r2SCAN run on rhombohedral WZr4Si5 (R-3m, No. 166), at 6 GPa finished: lattice parameter a = 3.719 Å, lattice constant c = 45.10 Å, theoretical density = 6.355 g/cm3, mean nearest-neighbor separation = 2.605 Å, shortest Si–neighbor distance in the first coordination shell = 2.483 Å, first-shell Si bond distance (max.) = 2.662 Å
PBE run on tetragonal SnZrPb2O6 (I4mm, No. 107), +1% biaxial strain in the (001) plane, other dimensions held finished: elastic strain energy = 2.319 meV/atom, ⟨σ∥⟩ (tension positive) = 2.884 GPa
PBEsol run on WMoSe6 (P4mm) finished: atomic volume = 33.0 Å^3/atom
LDA run on gamma'-molybdenum monocarbide (P63/mmc, No. 194) finished: calculated band gap = 0.00 eV [measured: MoC (phase not stated): band gap = 0 eV (a metal, no gap)]
PBE run on tetragonal PdPtFe2 (I4/mmm, No. 139) finished: mean density of states in a window of roughly ±0.2 eV centred on EF = 0.621 states/eV per atom, ⟨vF⟩ = 4.537 10⁵ m/s, spin polarization near the Fermi level = -44.87 %, largest atomic spin magnetic moment = 2.925 μ_B
MACE-MPA-0 (machine-learned potential) run on trigonal Zn8S4Se3Te (P3m1, No. 156) finished: atomic volume = 22.6 Å^3/atom
PBE run on hexagonal In9Ni2Ba (P6/mmm, No. 191) finished: atomic volume = 24.9 Å^3/atom
r2SCAN run on bismuth(III) telluride, ultrathin sheet finished: electron affinity (EA) = 4.42 eV
PBE run on ZrSnSe2Te2, ultrathin sheet, -1.2% biaxial strain in its plane finished: vacuum work function = 5.42 eV
SevenNet-0 (machine-learned potential) run on fcc copper finished: atomic volume = 11.8 Å^3/atom [measured: volume = 11.81 Å³/atom (diffraction)]
LDA run on monoclinic MnZnTe2 (C2/m, No. 12) finished: net magnetic moment μ = 0.00 μB/atom
PBE run on tetragonal WPbS4 (I41/a, No. 88) finished: me* = 1.86 mₑ
PBEsol run on trigonal Hf2ZrBa3O9 (P-3m1, No. 164) finished: enthalpy of formation = -3.46 eV/atom
LDA run on rhombohedral In2SiS (R3m, No. 160) finished: atomic volume = 26.3 Å^3/atom
PBE run on siderite (ferrous carbonate) (R-3c, No. 167), -0.8% biaxial strain in the (0001) plane finished: net magnetic moment μ = 0.80 μB/atom
PET-OMat-S (machine-learned potential) run on zinc-blende hafnium monocarbide (F-43m, No. 216) finished: isotropic shear modulus μ (Hill approximation) = 47.67 GPa, modulus of elasticity (Hill average) = 129.6 GPa, stiffness matrix element C11 = 194.6 GPa, stiffness matrix element C12 = 133.1 GPa, stiffness matrix element C44 = 64.00 GPa [measured: HfC (Fm-3m): shear modulus = 193 GPa (300 K), Young's modulus = 480 GPa (ceramic)]
WC run on orthorhombic Ga5P2As3 (Imm2, No. 44) finished: mh* (harmonic average over directions) = 0.131 mₑ
PBE run on tetragonal lithium tetrabromopalladate(II) (P4/mmm, No. 123) finished: me* = 0.62 mₑ
PBE run on B20 cobalt monosilicide, +2% uniaxial strain along [001], other dimensions held (remark: without LO-TO splitting) finished: highest-frequency Γ mode without LO–TO splitting = 413 1/cm [measured: unstrained CoSi (P213): highest zone-centre phonon = 420 cm⁻¹ (single crystal, infrared reflectivity)]
PBE run on orthorhombic yttrium scandate (Pnma, No. 62), +1.5% biaxial strain in the (001) plane finished: mh* (harmonic average over directions) = 1.020 mₑ, elastic strain energy = 4.734 meV/atom, ⟨σ∥⟩ (tension positive) = 4.210 GPa
GFN1-xTB (tight binding) run on orthorhombic Ga3PAs2 (Imm2, No. 44) (remark: without LO-TO splitting) finished: highest-frequency Γ mode without LO–TO splitting = 308 1/cm
LDA run on L12-ordered PtFe3 (remark: doubtful) finished: atomic volume = 10.9 Å^3/atom [measured: volume = 12.97 Å³/atom (diffraction)]
rVV10 run on trigonal Mo3WSe4Te4 (P3m1, No. 156) finished: atomic volume = 23.8 Å^3/atom
AM05 run on rhombohedral SnZn2GeO6 (R3, No. 146) finished: enthalpy of formation = -1.51 eV/atom